crystal; symmetry; system; theory; remark; result; expt.
Zn₅HgS₄Se₂; Cm, #8; ε_biax = +1.5% in the (001) plane, all other strains zero; PBE; -; conduction-band effective mass 0.11 m_0; -
ordered Mg₀.₈Zn₀.₂O; I4/m, #87; +2% (001) biaxial strain; HSE06@PBE; -; computed E_gap 4.96 eV; -
CuAu-ordered Ga₀.₅Al₀.₅N; P4̄m2, #115; -; PBEsol; -; energy difference ΔE with respect to the Cm phase 9.59 meV per atom; -
CrVSe₂; C2/m, #12; +1.2% axial strain in the [010] direction; PET-OMat-S (machine-learned potential); doubtful; "strain-induced change in total energy 0.664 meV per atom; uniaxial stress (+ tensile, − compressive) 0.961 GPa"; -
Co3Pt; Pm-3m; at 5 GPa; PBEsol; -; "electronic density of states near the Fermi level (within about 0.2 eV) 1.214 states/eV per atom; mean Fermi velocity ⟨vF⟩ 3.328 10⁵ m/s; spin polarisation in the vicinity of the Fermi level -59.88 %; maximum local spin moment 1.702 Bohr magnetons"; -
ZnMnSb₂O₇; C2, #5; +1.6% [010] uniaxial strain, lateral dimensions fixed; PBE; -; "maximum local spin moment 4.422 Bohr magnetons; strain-induced change in total energy 0.725 meV per atom; uniaxial stress (+ tensile, − compressive) 1.172 GPa"; -
wurtzite AlSb; P63mc; -; PBE; -; total energy per atom referenced to the zinc-blende (B3) structure 6.81 meV per atom; -
WLa₂O₆; I4̄2m, #121; +1% (001) biaxial strain; PBEsol; -; relative change in the (001) interplanar spacing -1.086 %; -
PbAu₂; Fd3̄m, #227; +2.4% (110) biaxial strain; r2SCAN; without LO-TO splitting; highest phonon wavenumber at q = 0 (without LO–TO splitting) 170 cm^-1; -
InSbTe₃; -; two-dimensional crystal; PBEsol; -; "mean nearest-neighbour distance 2.940 Å; separation of the outermost nuclei along the surface normal 7.236 Å; lattice parameter a 4.196 Å; cell parameter along the b axis 7.251 Å; average nearest-neighbor distance at the 6-coordinate In site 3.001 Å"; -
Ru₂CaPbO₆; I4̄2m, #121; -; PBE; -; "crystal density 7.444 g/cm^3; mean nearest-neighbour distance 2.102 Å; lattice parameter a 5.506 Å; c-axis length 8.027 Å; average nearest-neighbor distance at the 8-coordinate Pb site 2.652 Å"; -
BN; -; sheet; PET-MAD-S 1.6 (machine-learned potential); -; average in-plane Young's modulus Y2D 246.7 N/m; -
K₄Ag₂AsBi; Amm2, #38; ε_biax = +3% in the (001) plane, all other strains zero; PBEsol; doubtful; static dielectric constant ε0 14.2; -
tritin tetranitride; I4̄3d, #220; -; PBEsol; -; wavenumber of the lowest-lying optical phonon at the Brillouin zone centre (negative if imaginary) 73.94 cm^-1; -
WCdCu₂O₄; I4mm, #107; pressure: 16 GPa; BLYP; doubtful; cell volume per atom 11.9 Å³/atom; -
niobium(IV) telluride; -; two-dimensional crystal; LDA; -; E_f -0.33 eV atom⁻¹; -
VZrF₆; Fm3̄m, #225; -; PBE; -; net magnetic moment μ 0.38 μ_B/atom; -
Ta; Fm-3m; -; PBEsol; -; "electronic density of states near the Fermi level (within about 0.2 eV) 1.208 states/eV per atom; mean Fermi velocity ⟨vF⟩ 5.712 10⁵ m/s; total energy with respect to the body-centered cubic phase 265.7 meV per atom"; -
Mg3ZnO4; C2/m; C2/m order with 42% unlike pairs; PBEsol; -; "lattice parameter a 9.904 Å; cell parameter along the b axis 2.991 Å; c-axis length 5.174 Å; crystal density 4.452 g/cm^3; mean nearest-neighbour distance 2.104 Å"; -
zinc-blende indium monophosphide; -; -; r²SCAN+rVV10; -; cell volume per atom 25.5 Å³/atom; volume = 25.41 Å³/atom (diffraction)
EuFe4P2; P42/mnm; -; PBE+U; -; cell volume per atom 13.3 Å³/atom; -
Cr₅Rb₃O₉; P31m, #157; -; PBE+U; -; maximum local spin moment 3.110 Bohr magnetons; -
VW₄N₅; I4/m, #87; at the lattice parameters of Nb₄VN₅; LDA; -; "electronic density of states near the Fermi level (within about 0.2 eV) 0.596 states/eV per atom; spin polarisation in the vicinity of the Fermi level 50.10 %; maximum local spin moment 1.630 Bohr magnetons"; -
AlInSe₃; R3̄c, #167; -; PBEsol; -; cell volume per atom 22.5 Å³/atom; -